Computed values

## TeO3 (R-3c), +1.5% uniaxial strain along [0001]
r²SCAN results
lattice constant a: 4.904 Å
lattice constant c: 13.26 Å
density: 6.337 g/cm³
mean distance to the nearest neighbour: 1.917 Å
shortest distance from Te to its first shell of neighbours: 1.917 Å
longest distance from Te to its first shell of neighbours: 1.917 Å
experimental value: unstrained TeO3 (R-3c): a = 4.896, c = 13.022 Å (diffraction), density = 5.07 g/cm³

## α-B (R-3m), +2.25% uniaxial strain along [11-20]
r²SCAN results
lattice constant a: 4.903 Å
lattice constant c: 12.50 Å
density: 2.448 g/cm³
mean distance to the nearest neighbour: 1.722 Å
shortest distance from B to its first shell of neighbours: 1.668 Å
longest distance from B to its first shell of neighbours: 2.108 Å
experimental value: unstrained B (black): density = 2.34 g/cm³; unstrained B (α-rhombohedral, R-3m): a = 4.91, c = 12.57 Å

## TaMnIrAl intermetallic (F-43m, No. 216)
HSE results
lattice constant a: 6.072 Å
density: 13.51 g/cm³
mean distance to the nearest neighbour: 2.629 Å
shortest distance from Ir to its first shell of neighbours: 2.629 Å
longest distance from Ir to its first shell of neighbours: 2.629 Å

## strontium zinc oxide SrZnO2 (R-3m, No. 166), (0001) plane strained biaxially by -2.4%
HSE results
lattice constant a: 3.736 Å
lattice constant c: 18.22 Å
density: 4.184 g/cm³
mean distance to the nearest neighbour: 1.942 Å
shortest distance from Zn to its first shell of neighbours: 1.752 Å
longest distance from Zn to its first shell of neighbours: 1.752 Å